Computed values

- PbSe2SnTe in R3m, two-dimensional (2D) nanosheet, 1-layer: rVV10 computed VBM–CBM gap 0.0 eV
- NbW2MoS8 in P3m1, neutral S vacancy (site 7 of 8), 36-atom cell: PBE+D3(BJ) density of electronic states g(E) within roughly 0.4 eV on either side of the Fermi level 0.204 states/eV per atom
- tetragonal silicon(IV) sulfide(110) in I-42d, slab thickness = 11.7 Å: PBEsol E_surf 0.7 J/m2
- ThP in Pm-3m: r2SCAN mean atomic volume 23 Å³/atom [experimental value: ThP (Fm-3m): volume 24.62 Å³/atom (diffraction)]
- cristobalite-like germanium(IV) selenide(110) in I-42d, slab thickness = 10.2 Å: LDA computed VBM–CBM gap 1.3 eV [experimental value: bulk GeSe2 (amorphous): optical gap 2.2 eV (optical absorption)]
- SnO2 (tin(IV) oxide), (010)-cut slab, film thickness ~12 Å: PBEsol computed VBM–CBM gap 0.9 eV
- Cd2S3Se4Te3Zn8 in Pm: Stillinger-Weber (force field) aggregate shear-wave velocity VS 2.465 km/s, ΘD (elastic) 282.4 K
- PbICl (lead chloroiodide), two-dimensional (2D) nanosheet: PBEsol (remark: doubtful) ionisation energy 6.6 eV
- Si4TiW in F222, substitutional tantalum impurity at the titanium site (Ta_Ti), sublattice concentration 1/6: AM05 density of electronic states g(E) within roughly 0.4 eV on either side of the Fermi level 0.353 states/eV per atom
- GeS (germanium(II) sulfide) in R3m, neutral missing germanium atom (v_Ge), S-rich environment, 32 atoms per supercell: RPBE (remark: doubtful: it includes the strain energy of another functional's geometry) energy of formation -0.3 eV
- Cu4RbS3 in P4/mmm, substitutional phosphorus impurity at the sulfur site (P_S) (8-fold site), sublattice concentration 1/12: MACE-MPA-0 (machine-learned potential) substitution energy -0.2 eV
- HgSeTeZn in R3m: SevenNet-l3i5 (machine-learned potential) elastic constant C44 12.73 GPa, ν (Hill average) 0.337, vL (polycrystal) 3.069 km/s, aggregate shear-wave velocity VS 1.522 km/s, ΘD (elastic) 163.6 K
- Ag3Cu3In2 in Pmm2: LDA density of electronic states g(E) within roughly 0.4 eV on either side of the Fermi level 0.304 states/eV per atom
- NiAs-type nickel bismuthide in P63/mmc, neutral bismuth-on-nickel antisite (Bi_Ni), Ni-rich environment, 32 atoms per supercell: SevenNet-l3i5 (machine-learned potential) energy of formation 1.7 eV
- K2MgH2F2 in I4/mmm, (001) surface, 19.9 Å film: PBE+D3(BJ) ionisation energy 4.1 eV
- Ge3Si3N8 in P-6, Ga substituting for Ge, 1 in 6: RPBE (remark: doubtful: it includes the strain energy of another functional's geometry) substitution energy 1.0 eV
- Ga3Ru in P42/mnm: LDA formation enthalpy -0.4 eV/atom
- HLi4P(001) in I41/a, slab thickness = 9.0 Å: HSE06@PBE CBM depth below vacuum 1.7 eV
- Ge2Si(100) in Imma, film thickness: 7.9 Å, termination: H: r2SCAN+rVV10 CBM depth below vacuum 3.2 eV
- Hg2Mg2SeTe3 in Pm: PBEsol formation enthalpy -0.5 eV/atom
- Cu3Sn, (0001)-cut slab, ~9 Å thick, outermost Sn replaced by Au: PBE (remark: doubtful) density of electronic states g(E) within roughly 0.2 eV on either side of the Fermi level 0.271 states/eV per atom
- Cu2ZnSnS4 (copper zinc tin sulphide) in I-4, substitutional antimony impurity at the tin site (Sb_Sn), sublattice concentration 1/4: SevenNet-l3i5 (machine-learned potential) substitution energy 0.9 eV
- CdMgSe2 in P3m1, substitutional antimony impurity at the selenium site (Sb_Se) (next to 3 Cd and 1 Mg), sublattice concentration 1/18: PBEsol+D3(BJ) cell spin magnetic moment 0.961 μ_B, maximum spin magnetic moment on a single atom 0.195 μ_B
- Al2AsP(11-20) in P3m1, slab thickness = 5.9 Å: HSE06 ionisation energy 6.0 eV